In the lab, unstrained PbSb2O6 (P-31m) shows a = 5.301, c = 5.379 Å (diffraction). PbSb2O6 (P-31m) (+0.8% biaxial strain in the (10-10) plane) was studied in r2SCAN meta-GGA, where its c lattice constant equals 5.452 Å, its theoretical density equals 6.785 g/cm³, its average nearest-neighbor distance ⟨d_NN⟩ equals 2.062 Å, its shortest Pb–X distance (X in the first shell) equals 2.583 Å, its largest Pb–ligand distance in the first coordination shell equals 2.600 Å and its out-of-plane strain normal to (10-10) equals -0.582 %.
WMoS4 (tungsten molybdenum sulfide) (P-6m2) (-2.4% axial strain in the [11-20] direction) was studied in PBE+D3(BJ), where its c lattice constant equals 12.14 Å, its theoretical density equals 6.619 g/cm³, its average nearest-neighbor distance ⟨d_NN⟩ equals 2.391 Å, its shortest S–X distance (X in the first shell) equals 2.387 Å, its largest S–ligand distance in the first coordination shell equals 2.414 Å and its average strain perpendicular to the loading direction equals 0.403 %.